First-principles data

Formula & Symmetry & Case & Theory & Remark & Result & measured \\
\hline
ZrMn2 & P63/mmc & - & r²SCAN & - & mass per unit volume 6.68 g/cc; energy relative to the most stable decomposition products -69 meV/atom; cohesive energy E_c 4.21 eV per atom; total DOS at the Fermi energy 0.49 per eV per atom & - \\
half-Heusler HfNiSn & - & - & HSE06 & - & calculated bandgap energy 0.46 eV & band gap 0.49 eV (roughly, above 200 K, from the activation of conduction, on a single crystal) \\
Y2Hf2O7 & Imm2 & no spin & r²SCAN & - & mass per unit volume 7.57 g/cc; cohesive energy E_c 7.53 eV per atom & - \\
(023) Sc4SiS2 surface & Cmcm, orthorhombic & - & r²SCAN & - & electron work function 3.14 eV & - \\
LaAlTeO6 & P-31c, trigonal & - & r²SCAN & - & volume 13.0 A^3/atom & - \\
Li2Pd13 & P-1, triclinic & - & r²SCAN & - & largest atom-resolved magnetic moment 0.34 μ_B; volume magnetization μ_0M 0.21 T; magnitude of the spin polarisation P at the Fermi energy 56 %; ferromagnetic stabilization energy relative to the lowest competing magnetic order 5 meV per magnetic atom & - \\
TlCuZrTe3 & Cmcm, orthorhombic & - & r²SCAN & - & ΔE_f -0.69 eV per atom & - \\
CsBS2 & Immm, orthorhombic & - & HSE06 & - & calculated E_g (direct) 3.86 eV; calculated band gap with SOC 3.70 eV & - \\
Li7Cd2 & P-3m1, trigonal & - & r²SCAN & - & net magnetization 0.00 Bohr magnetons per atom & - \\
InSbS2 & P2_1/m, monoclinic & - & r²SCAN+rVV10 & - & volume 25.7 A^3/atom & - \\
Y16Bi15VO48 & P1, triclinic & - & r²SCAN & the magnetic order is undecided & net magnetization 0.03 Bohr magnetons per atom & - \\
(101) Y4Fe3Al16 surface & P4/mmm, tetragonal & - & r²SCAN & - & electron work function 4.08 eV & - \\